Simulation summary

AlB₂P₃ in Cmcm, external pressure of 1.5 GPa
functional: rev-vdW-DF2
mean atomic volume: 17.0 Å^3/atom

NbW2ReS8 in Pmm2, -0.8% uniaxial strain along [001]
functional: rev-vdW-DF2
mean atomic volume: 18.0 Å^3/atom

Fe-Co compound Fe₅Co₃ in C2/m, biaxially strained by -2.4% in the (001) plane
functional: MEAM (force field)
mean atomic volume: 11.2 Å^3/atom

rutile TiO₂ in P4₂/mnm
functional: GW (G0W0 from LDA)
computed energy band gap: 3.19 eV
measured: band gap = 3.0 eV (rutile, direct)

B₂NP in Amm2, external pressure of 2 GPa
functional: GFN1-xTB (tight binding)
electron effective mass: 0.58 m_0

lanthanum iron oxide LaFeO₃ in P3m1
functional: PBEsol
mass density: 6.107 g/cm³
average nearest-neighbor distance ⟨d_NN⟩: 2.111 angstrom
lattice constant a: 3.675 angstrom
cell parameter along the c axis: 5.643 angstrom
mean distance between the iron site and the 4 closest atoms: 2.052 angstrom
measured: LaFeO3 (perovskite, Pnma): density = 6.631 g/cm³ (from unit-cell volume)

ordered PdNiSi₀.₅Ge₁.₅ in Pm, biaxially strained by +1.2% in the (001) plane
functional: MACE-MPA-0 (machine-learned potential)
mean atomic volume: 14.8 Å^3/atom

InTaC2 in P63mc, on the lattice of InVC2
functional: PBEsol
lowest optical-branch frequency at the BZ center (negative for an imaginary mode): 35.86 1/cm

Sr-Ga compound Sr₃Ga in Fm3̄m
functional: SevenNet-l3i5 (machine-learned potential)
ΔH_f: -0.02 eV per atom

RbFePO4 in P21
functional: PBE+U
ΔH_f: -2.44 eV per atom

Mo3ReS8 in Pmm2
functional: GFN1-xTB (tight binding)
remark: doubtful: it relaxed to a cell whose proportions differ from the given one's by over 8%
K_0: 52 GPa

B2 TiAu
functional: TPSS
mean atomic volume: 17.2 Å^3/atom
measured: volume = 17.23 Å³/atom (diffraction)

ceria (CeO2) in Fm-3m
functional: HSEsol
computed smallest valence-to-conduction band gap at the same k-point: 3.752 eV
measured: smallest direct gap = 3.27 eV (cubic fluorite, powder, UV-vis absorption)

Hf3Ru2N5 in Immm
functional: PBE
mass density: 12.05 g/cm³
average nearest-neighbor distance ⟨d_NN⟩: 2.179 angstrom
lattice constant a: 3.198 angstrom
b lattice parameter: 4.430 angstrom
cell parameter along the c axis: 15.71 angstrom
mean distance between the ruthenium site and the 6 closest atoms: 2.258 angstrom

ordered Sn₀.₅Si₀.₅O₂ in Cmmm, under biaxial strain of +3% in the (001) plane, other dimensions fixed
functional: PBEsol
average nearest-neighbor distance ⟨d_NN⟩: 1.878 angstrom
shortest Si–X distance (X in the first shell): 1.825 angstrom
longest Si–X distance (X = first-shell neighbor): 1.877 angstrom

lanthanum yttrium gallium sulfide LaYGa₂S₆ in R32, external pressure of 15 GPa
functional: PBE
lattice constant a: 6.647 angstrom
cell parameter along the c axis: 14.18 angstrom
mass density: 5.138 g/cm³
average nearest-neighbor distance ⟨d_NN⟩: 2.410 angstrom
mean distance between the sulfur site and the 2 closest atoms: 2.344 angstrom

CdI2-type SnSe₂
functional: PET-OMAD-S+D3(BJ) (machine-learned potential)
lowest optical-branch frequency at the BZ center (negative for an imaginary mode): 145.8 1/cm

ZnCdSi2O6 in Cm, +1.5% biaxial strain in the (010) plane
functional: PET-OMat-S (machine-learned potential)
mean atomic volume: 10.2 Å^3/atom

iron nickel boride Fe₃NiB₄ in Imm2, uniaxial strain ∥ [001]: -2%
functional: MACE-MPA-0 (machine-learned potential)
mean atomic volume: 7.7 Å^3/atom

Fe-Cu compound FeCu in R3̄m
functional: PBEsol
computed energy band gap: 0.00 eV

ordered Cd₀.₂₅Mg₀.₂₅Zn₀.₅Te in Pmm2, uniaxial strain ∥ [010]: +4.5%
functional: HSE06@PBE
computed smallest valence-to-conduction band gap at the same k-point: 1.694 eV

ordered In₀.₂₅Ga₀.₇₅N in P4̄m2, under biaxial strain of +2.4% in the (001) plane, other dimensions fixed
functional: PBEsol
remark: without LO-TO splitting
maximum zone-center phonon frequency (no LO-TO splitting): 620 1/cm

AuTe₂I in Pmma, under +4.5% shear between [010] and [100]
functional: PET-OMAD-S (machine-learned potential)
total energy per atom referenced to zero strain: 1.587 meV per atom
shear stress: 0.342 GPa

Hf3ZrO8 in P-42m, -3.6% biaxial strain in the (001) plane
functional: HSE06@PBE
computed smallest valence-to-conduction band gap at the same k-point: 6.496 eV

iridium nickel silicide IrNiSi in P6₃/mmc
functional: PBEsol
ΔH_f: -0.52 eV per atom

AlOCl, free-standing 2D crystal, constrained to the VOCl lattice
functional: PBE+U
electron affinity: 2.75 eV

indium scandium manganese oxide InScMn₂O₆ in P3̄m1
functional: PBEsol
computed energy band gap: 0.00 eV

beryllium mercury cadmium telluride BeHg₂Cd₂Te₅ in R3m
functional: PET-OMAD-S (machine-learned potential)
mean atomic volume: 31.9 Å^3/atom

rock-salt LaSb
functional: r2SCAN
mean atomic volume: 35.3 Å^3/atom
measured: volume = 34.35 Å³/atom (diffraction)

Ge2SSe in P21/m, +4.5% shear strain between [100] and [010]
functional: GLLB-SC
direction-averaged hole mass m_h (harmonic mean): 0.548 m_0

Hf3Ru3BiAs2 in P3
functional: MACE-MPA-0 (machine-learned potential)
ΔH_f: -0.54 eV per atom

ordered W₀.₅Mo₀.₅Se₂ in P6̄m2, under biaxial strain of +4.5% in the (0001) plane, other dimensions fixed
functional: PBE+D3(BJ)
computed smallest valence-to-conduction band gap at the same k-point: 0.945 eV
measured: unstrained W0.5Mo0.5Se2 (alloy, P63/mmc): smallest direct gap = 1.56 eV (optical absorption at room temperature)